First-principles data

Task: estimate the LDA result for LaPd2Ge2 (I4/mmm) (on the lattice of LaNi2Ge2).
Answer: average DOS within approximately ±0.2 eV of the Fermi level 0.540 states/eV per atom

Q: What does PBEsol give for HfWCN (R3m)?
A: The average DOS within approximately ±0.2 eV of the Fermi level is 0.313 states/eV per atom and the mean Fermi velocity ⟨vF⟩ is 6.425 10⁵ m/s.

Task: estimate the r²SCAN result for cubic Pt-Ag compound PtAg3 (Pm-3m, no. 221).
Answer: average DOS within approximately ±0.2 eV of the Fermi level 0.290 states/eV per atom and mean Fermi velocity ⟨vF⟩ 9.726 10⁵ m/s

Task: estimate the PBEsol result for tetragonal Mo-Co-Cu-Al compound MoCoCuAl6 (I4mm, no. 107).
Answer: average DOS within approximately ±0.2 eV of the Fermi level 0.448 states/eV per atom

Task: estimate the PBEsol result for Ru5Ir (R32).
Answer: average DOS within approximately ±0.2 eV of the Fermi level 0.818 states/eV per atom

Task: estimate the PBEsol result for cubic ordered Ta0.5Nb0.5Mo2 (F-43m, no. 216).
Answer: average DOS within approximately ±0.2 eV of the Fermi level 1.154 states/eV per atom

Task: estimate the RPBE result for CsCl-type CoFe.
Answer: average DOS within approximately ±0.2 eV of the Fermi level 0.649 states/eV per atom, mean Fermi velocity ⟨vF⟩ 3.729 10⁵ m/s, spin polarization around the Fermi energy -53.32 % and maximum local spin moment 2.848 μ_B
As measured, CoFe (Pm-3m) has an ordered moment of 3 μB (CuZn type, for Fe, ordered state).

Task: estimate the SCAN result for hexagonal Sc-Al compound Sc2Al (P63/mmc, no. 194) (fixed Sc2In cell).
Answer: average DOS within approximately ±0.2 eV of the Fermi level 1.183 states/eV per atom

Task: estimate the r²SCAN result for a sheet of HfZrSn2Te8 (+1.5% biaxial strain in its plane).
Answer: average DOS within approximately ±0.2 eV of the Fermi level 0.217 states/eV per atom, strain-induced change in total energy 3.593 meV per atom and mean in-plane 2D stress (positive = tensile) 0.842 N/m

Q: What does PW91 give for rhombohedral GeO2Pd (R-3m, no. 166) (under biaxial strain of +2.4% in the (0001) plane)?
A: The average DOS within approximately ±0.2 eV of the Fermi level is 0.582 states/eV per atom and the mean Fermi velocity ⟨vF⟩ is 2.778 10⁵ m/s.

Task: estimate the PBEsol result for tetragonal AsFeSSb (P4/nmm, no. 129).
Answer: average DOS within approximately ±0.2 eV of the Fermi level 0.619 states/eV per atom, spin polarization around the Fermi energy -36.37 % and maximum local spin moment 2.217 μ_B

Task: estimate the LDA result for tetragonal ordered Hf0.5Zr0.5C (P4/mmm, no. 123).
Answer: average DOS within approximately ±0.2 eV of the Fermi level 0.145 states/eV per atom

Q: What does LDA give for hexagonal MoN (molybdenum nitride) (P63/mmc, no. 194) (under biaxial strain of +1.6% in the (10-10) plane)?
A: The average DOS within approximately ±0.2 eV of the Fermi level is 0.422 states/eV per atom.

Q: What does PBEsol give for cubic ordered Ta3Ge0.5Si0.5 (Pm-3, no. 200) (under biaxial strain of +1% in the (110) plane)?
A: The average DOS within approximately ±0.2 eV of the Fermi level is 1.033 states/eV per atom, the strain-induced change in total energy is 2.747 meV per atom and the average in-plane stress (σxx + σyy)/2 (tensile > 0) is 2.865 GPa.

Task: estimate the PBEsol result for hexagonal CoSi (cobalt silicide) (P63/mmc, no. 194) (initial structure: NiAs type).
Answer: average DOS within approximately ±0.2 eV of the Fermi level 0.498 states/eV per atom, mean Fermi velocity ⟨vF⟩ 5.286 10⁵ m/s, Hill shear modulus 48.24 GPa, Hill-averaged Young's modulus 133.9 GPa and total energy with respect to the P213 structure 275.2 meV per atom

Task: estimate the PBE result for cubic Sn5C3 (tin carbide) (P-43m, no. 215).
Answer: average DOS within approximately ±0.2 eV of the Fermi level 0.245 states/eV per atom, Hill shear modulus 35.30 GPa, Hill-averaged Young's modulus 92.19 GPa, elastic stiffness coefficient c11 116.5 GPa, elastic stiffness coefficient c12 60.42 GPa and elastic stiffness coefficient c44 41.15 GPa

Q: What does LDA give for hexagonal AlC2GeSc4 (P-6m2, no. 187) (uniaxial strain ∥ [0001]: +1.5%)?
A: The average DOS within approximately ±0.2 eV of the Fermi level is 0.477 states/eV per atom.

Task: estimate the rev-vdW-DF2 result for hexagonal TiS2 (titanium sulfide) (P63mc, no. 186).
Answer: average DOS within approximately ±0.2 eV of the Fermi level 0.144 states/eV per atom

Q: What does optB88-vdW give for rock-salt HfN (Fm-3m)?
A: The average DOS within approximately ±0.2 eV of the Fermi level is 0.310 states/eV per atom, the mean Fermi velocity ⟨vF⟩ is 10.77 10⁵ m/s, the Hill shear modulus is 154.1 GPa, the Hill-averaged Young's modulus is 388.8 GPa, the elastic stiffness coefficient c11 is 594.9 GPa and the elastic stiffness coefficient c12 is 110.4 GPa.
Experimentally, it has a shear modulus of 202 GPa (cubic), a Young's modulus of 420 GPa (ceramic, 298 K, 5% porosity), a C11 of 679 GPa (rock salt) and a C12 of 119 GPa (295 K, neutron scattering).

Q: What does PBEsol give for monoclinic Fe-Ni compound Fe2Ni5 (C2/m, no. 12) (under biaxial strain of +3% in the (001) plane)?
A: The average DOS within approximately ±0.2 eV of the Fermi level is 1.111 states/eV per atom, the spin polarization around the Fermi energy is -69.15 %, the maximum local spin moment is 2.682 μ_B, the strain-induced change in total energy is 16.34 meV per atom and the average in-plane stress (σxx + σyy)/2 (tensile > 0) is 7.726 GPa.

Q: What does LDA give for NiAs-type BiPt?
A: The average DOS within approximately ±0.2 eV of the Fermi level is 0.447 states/eV per atom and the mean Fermi velocity ⟨vF⟩ is 9.111 10⁵ m/s.

Task: estimate the PBEsol result for cubic ordered Mg0.25Zn0.75Se (Pm-3m, no. 221) (remark: doubtful).
Answer: average DOS within approximately ±0.2 eV of the Fermi level 0.229 states/eV per atom

Task: estimate the PBEsol result for orthorhombic Ga (Cmcm, no. 63).
Answer: average DOS within approximately ±0.2 eV of the Fermi level 0.354 states/eV per atom

Task: estimate the PBEsol result for orthorhombic ordered PtSn0.5Si0.5 (Pmn21, no. 31) (under biaxial strain of -1% in the (001) plane).
Answer: average DOS within approximately ±0.2 eV of the Fermi level 0.275 states/eV per atom and average in-plane stress (σxx + σyy)/2 (tensile > 0) -2.466 GPa